orthorhombic GeTe$_{2}$ in Fdd2, #43 was studied in DSH, where its calculated smallest direct gap equals 1.584 eV.
Within WC, 3R-InAgO$_{2}$ (-2% uniaxial strain along [11-20]) (remark: without LO-TO splitting) is found to have a highest zone-center phonon of 602 cm⁻¹. Experimentally, unstrained InAgO2 (3-layer polytype, R-3m) has a highest zone-centre phonon of 614 cm⁻¹ (powder, Raman).
Within DFT-PBEsol, tetragonal AuNi$_{5}$ in P4/mmm, #123 is found to have a density of states within about 0.2 eV of the Fermi level of 1.588 states/eV per atom, a spin polarisation near the Fermi level of -75.90 %, a shear modulus (Hill average) of 78.65 GPa, a Young's modulus (Hill average) of 210.2 GPa, an elastic constant C11 of 331.1 GPa and an elastic constant C12 of 142.3 GPa.
Within DFT-PBEsol, cubic V$_{2}$HfO$_{7}$ in Pa$\bar{3}$, #205 is found to have a static dielectric constant of 15.2.
Co4CdInGe4 in C2/m was studied in SG4, where its volume equals 14.8 Å³ per atom.
rhombohedral RhBaSi$_{2}$ in R$\bar{3}$m, #166 was studied in DFT (r2SCAN), where its density of states within about 0.2 eV of the Fermi level equals 0.655 states/eV per atom, its mean Fermi velocity equals 4.121 10⁵ m/s, its Drude plasma energy (mean over directions) equals 4.510 eV, its Drude plasma energy (in the basal plane) equals 5.105 eV, its Drude plasma energy (along c) equals 2.980 eV and its resistivity times mean free path, ρλ (mean over directions) equals 13.55 10⁻¹⁶ Ω m².
L12 Pt$_{3}$Mn in Pm$\bar{3}$m, #221 (-0.8% biaxial strain in the (110) plane) was studied in DFT (r2SCAN), where its density equals 17.95 g/cm³, its mean distance to the nearest neighbour equals 2.742 Å, its shortest distance from Pt to its first shell of neighbours equals 2.742 Å, its longest distance from Pt to its first shell of neighbours equals 2.785 Å and its strain normal to the (110) plane equals 0.736 %.
Within hybrid DFT (HSE06), alpha-WC (+1.5% biaxial strain in the (11-20) plane) is found to have a density of states within about 0.2 eV of the Fermi level of 0.084 states/eV per atom, an energy relative to the unstrained cell of 13.89 meV/atom and a mean in-plane stress, positive in tension of 14.21 GPa.
Within DFT (r2SCAN), tetragonal InRh$_{2}$Fe in P4/mmm, #123 is found to have a lattice constant a of 3.088 Å, a lattice constant c of 6.270 Å, a density of 10.46 g/cm³, a mean distance to the nearest neighbour of 2.650 Å, a shortest distance from In to its first shell of neighbours of 2.771 Å and a longest distance from In to its first shell of neighbours of 3.135 Å.
tetragonal SrSiN$_{2}$ in I$\bar{4}$2d, #122 was studied in DFT-PBEsol, where its elastic constant C13 equals 106.9 GPa, its elastic constant C33 equals 140.9 GPa, its elastic constant C44 equals 92.90 GPa, its Poisson's ratio (Hill average) equals 0.279, its longitudinal speed of sound in a polycrystal equals 7.179 km/s and its transverse speed of sound in a polycrystal equals 3.973 km/s.
Within DFT-PBEsol, SrMgIn2 in Fm-3m is found to have a shear modulus (Hill average) of 14.47 GPa, a Young's modulus (Hill average) of 38.39 GPa, an elastic constant C11 of 55.59 GPa, an elastic constant C12 of 27.69 GPa, an elastic constant C44 of 14.82 GPa and a Poisson's ratio (Hill average) of 0.327.
Within r2SCAN+D4, orthorhombic RbO$_{2}$Cl in Cmcm, #63 (+3.6% shear strain between [001] and [100]) is found to have an energy relative to the unstrained cell of 0.500 meV/atom and a shear stress of 0.227 GPa.
Within DFT-PBEsol, trigonal PbGe$_{8}$Si$_{3}$ in P3m1, #156 (remark: without LO-TO splitting) is found to have a highest zone-center phonon of 378 cm⁻¹.
Within HSE06+D3(BJ), trigonal AsP in P$\bar{3}$m1, #164 is found to have a calculated band gap of 0.00 eV. Experiment gives P0.5As0.5 (alloy, Cmce) a band gap of 0.26 eV (absorption edge from polarised infrared reflection).
orthorhombic SiC in Imm2, #44 (+1.6% biaxial strain in the (100) plane, other dimensions held) was studied in evGW0@r2SCAN, where its calculated band gap equals 1.19 eV. In the lab, unstrained SiC (4H, P63mc) shows a band gap of 3.27 eV.
rhombohedral CoIr$_{2}$Ba in R3m, #160 was studied in hybrid DFT (HSE06), where its magnetic moment equals 0.63 μB per atom.
rhombohedral CuAuCl$_{6}$ in R$\bar{3}$, #148 was studied in hybrid DFT (HSE06) (remark: doubtful), where its calculated band gap equals 0.61 eV.
Within r2SCAN+D3(BJ), BaSrCa2O8 in C2/m is found to have a mean electronic relative permittivity of 3.291 and a long-wavelength refractive index (mean over directions) of 1.814.
Within DFT-PBEsol, orthorhombic VMo$_{2}$NbSi$_{4}$ in Pmm2, #25 is found to have a formation energy of -0.34 eV per atom.
Within DFT (LDA), marshite (CuI) (at 1 GPa) (remark: without LO-TO splitting) is found to have a highest zone-center phonon of 163 cm⁻¹. When CuI (F-43m) at ambient pressure is measured, the highest zone-centre phonon is 126 cm⁻¹ (300 K, inelastic neutron scattering).
rhombohedral PtRh in R$\bar{3}$m, #166 was studied in DFT-PBEsol (remark: without LO-TO splitting), where its highest zone-center phonon equals 244 cm⁻¹.
Within optB88-vdW, tetragonal Sr$_{2}$Ba$_{2}$As$_{2}$O in I4/mmm, #139 (on the lattice of Ba2Ca2As2O) is found to have a calculated band gap of 0.31 eV.
hexagonal Mo$_{2}$WSe$_{2}$Te$_{4}$ in P$\bar{6}$m2, #187 (-1.5% biaxial strain in the (0001) plane) was studied in rVV10, where its volume equals 24.8 Å³ per atom.
Within DFT (r2SCAN), orthorhombic Bi$_{3}$AuCu$_{2}$Ba$_{6}$ in Immm, #71 is found to have a density of 6.771 g/cm³, a mean distance to the nearest neighbour of 3.605 Å, a lattice constant a of 5.896 Å, a lattice constant b of 8.342 Å, a lattice constant c of 17.70 Å and a mean distance from the Ba site to its 8 nearest neighbours of 3.612 Å.